r²SCANh run on Bi2Ge3O9 (space group P63/m) finished: a-axis length = 6.998 Å, c-axis lattice parameter = 9.869 Å; vs measured: a = 7.006, c = 9.786 Å (diffraction)
rev-vdW-DF2 run on α-calcium tetraborate finished: heat of formation = -2.74 eV atom⁻¹; vs measured: formation enthalpy = -798.8 kcal/mol (single crystal, 298 K)